When IrIn2 [Fm-3m] is calculated with PBEsol, the elastic constant C44 is 35.90 GPa, the polycrystalline Poisson's ratio ν (Hill average) is 0.369, the longitudinal wave speed cL in a polycrystal is 3.889 km/s, the S-wave velocity of the polycrystalline material is 1.774 km/s and the θD from elastic constants is 215.5 K.

When a (0001)-oriented Au3SnBi3 surface [R-3] (11.3 Å slab) is calculated with PBEsol, the mean nearest-neighbour (NN) spacing is 2.889 angstrom, the slab thickness d between the centres of the outermost atoms is 9.237 angstrom and the shortest interatomic distance is 2.860 angstrom.

When a neutral missing S atom (VS) (site 1 of 4) in TaNb2MoS8 [Pmm2] (supercell size: 24 atoms, reference: pure elements) is calculated with r²SCAN+D3(BJ), the E_f is 3.31 eV.

When scheelite-type PbMoO4 is calculated with PBEsol, the enthalpy of formation is -1.85 eV/atom. In the lab, PbMoO4 (I41/a) shows a formation enthalpy of -1052 kJ/mol (solution calorimetry).

When a neutral Sc vacancy (9-fold site) in Sc2V2GeSi [P4mm] (24-atom cell) is calculated with r2SCAN, the DOS near EF (about ±0.4 eV) is 0.669 states/eV per atom, the spin polarization near EF is 8.58 % and the highest spin moment of any atom is 0.132 μB.

We ran LDA on Cu substituting for Ga (CuGa) in CoGaSn [F-43m] (on 1 of 8 sublattice sites) and found that its energy of substitution is 0.82 eV.

When a (110)-oriented CrFeCoGa surface [F-43m] (4.0 Å slab) is calculated with PBEsol, the net magnetic moment μ is 0.04 μ_B/atom.

When Mg2Hf3TiO10 [Cm] is calculated with HSE06 (remark: doubtful: it includes the strain energy of another functional's geometry), the mixing energy relative to MgTi2O5 and MgHf2O5 in the Cmcm structure is 10.89 meV atom⁻¹.

We ran HSE06 on Sn substituting for As (SnAs) (site 2 of 2) in In4As3Sb [P-4m2] (on 1 of 12 sublattice sites) (remark: doubtful: it includes the strain energy of another functional's geometry) and found that its energy of substitution is 1.67 eV.

When a (001)-oriented SrMgGe surface [Pnma] (4.2 Å slab) is calculated with HSE06, the computed Eg is 0.60 eV.

We ran HSE03 on a neutral Pd antisite on the Pt site (PdPt) (4-fold site) in Ca2Pt3PdGe4 [P-4m2] (30 atoms per supercell) and found that its DOS near EF (about ±0.4 eV) is 0.383 states/eV per atom.

When a neutral missing B atom (VB) in GdRu3B2 [P6/mmm] (36 atoms per supercell) is calculated with r2SCAN, the DOS near EF (about ±0.4 eV) is 0.672 states/eV per atom, the spin polarization near EF is 15.39 %, the total spin magnetic moment of the cell is 38.89 μB and the highest spin moment of any atom is 6.871 μB.

When the (001) surface of Sc3Zn4Al2 [C2/m] (7.3 Å film) is calculated with PBEsol, the WF is 3.92 eV.

We ran PBEsol on a (110)-oriented CaPdBi surface [F-43m] (11.8 Å slab) and found that its specific surface energy is 0.77 J/m2.

When a neutral Ag antisite on the Pd site (AgPd) (site 2 of 4) in Pd9AgZn2 [P4/mmm] (supercell size: 48 atoms, reference: pure elements) is calculated with r2SCAN, the E_f is 0.23 eV.

We ran r2SCAN on a (010)-oriented RbCo3O6 surface [C2/m] (8.4 Å slab) and found that its specific surface energy is 1.10 J/m2.

When a neutral missing Gd atom (VGd) in GdH3 [P-3c1] (Gd-rich environment, 24 atoms per supercell) is calculated with PET-OMat-S (machine-learned potential), the E_f is 6.61 eV.

When Ca5Ir3S12 [P-62m] is calculated with r2SCAN, the DOS near EF (about ±0.4 eV) is 0.636 states/eV per atom and the maximum zone-centre phonon frequency ω_max of the modelled cell is 346.9 cm-1.

When the (010) surface of CrRh2 [Cmcm] (13.7 Å film) is calculated with r²SCAN+rVV10, the DOS near EF (about ±0.2 eV) is 1.276 states/eV per atom.

When a (010)-oriented film of Ni5Al (film thickness ~11 Å, {110}-oriented with respect to the parent cubic axes, Cu in place of the outermost Ni) is calculated with PBEsol, the DOS near EF (about ±0.2 eV) is 0.995 states/eV per atom, the spin polarization near EF is -23.18 % and the highest spin moment of any atom is 0.270 μB.

When a (010)-oriented Mg3S2Se surface [Cc] (6.1 Å slab) is calculated with r2SCAN, the electron affinity χ is 2.80 eV.

We ran HSE06 on a neutral P vacancy (site 4 of 6) in Ga7AlP8 [Pm] (32-atom cell, from the pure elements) (remark: doubtful: it includes the strain energy of another functional's geometry) and found that its E_f is 4.11 eV.

We ran HSE06 on a (100)-oriented Li2PtF6 surface [P4_2/mnm] (9.3 Å slab) and found that its electron affinity χ is 7.90 eV.

We ran vdW-DF3-opt1 on a (100)-oriented CaRuNiGa2 surface [I-4m2] (8.3 Å slab) (remark: doubtful: it includes the strain energy of another functional's geometry) and found that its specific surface energy is 1.60 J/m2.

We ran vdW-DF on HgZn2SSe2 [Cm] and found that its computed largest gap near EF is 0.672 eV and its computed E_LUMO − E_HOMO is 0.672 eV.

We ran GFN1-xTB (tight binding) on Bi substituting for Mo (BiMo) (site 2 of 2) in TiMo2S6 [Cm] (on 1 of 6 sublattice sites) (remark: doubtful: it relaxed to a cell whose proportions differ from the given one's by over 8%) and found that its DOS near EF (about ±0.4 eV) is 0.525 states/eV per atom.

We ran HSE06 on vanadium substituting for Ga in zinc-blende GaN (on 1 of 16 sublattice sites) (remark: doubtful) and found that its computed largest gap near EF is 2.106 eV. When undoped GaN (cubic, F-43m) is measured, the band gap is 3.3 eV.

When a two-dimensional crystal of AcSbOSe2 [P4/nmm] (1L) is calculated with rVV10, the ionisation energy is 5.27 eV.

We ran PBEsol on MgTi2C [R-3m] and found that its V/N is 15.0 A^3/atom.

When PuPt2Si2 [P4/nmm] is calculated with OFR2 (remark: not the ground state; doubtful: it includes the strain energy of another functional's geometry), the enthalpy of formation is -0.95 eV/atom.

We ran r²SCAN+SOC on a (11-20)-oriented In5NP2Sb2 surface [R3m] (6.3 Å slab) (remark: doubtful: it includes the strain energy of another functional's geometry) and found that its specific surface energy is 0.43 J/m2.

We ran TASK on In substituting for Ca (InCa) in CaB2C2 [I4/mcm] (on 1 of 8 sublattice sites) and found that its computed largest gap near EF is 0.486 eV and its computed E_LUMO − E_HOMO is 0.000 eV.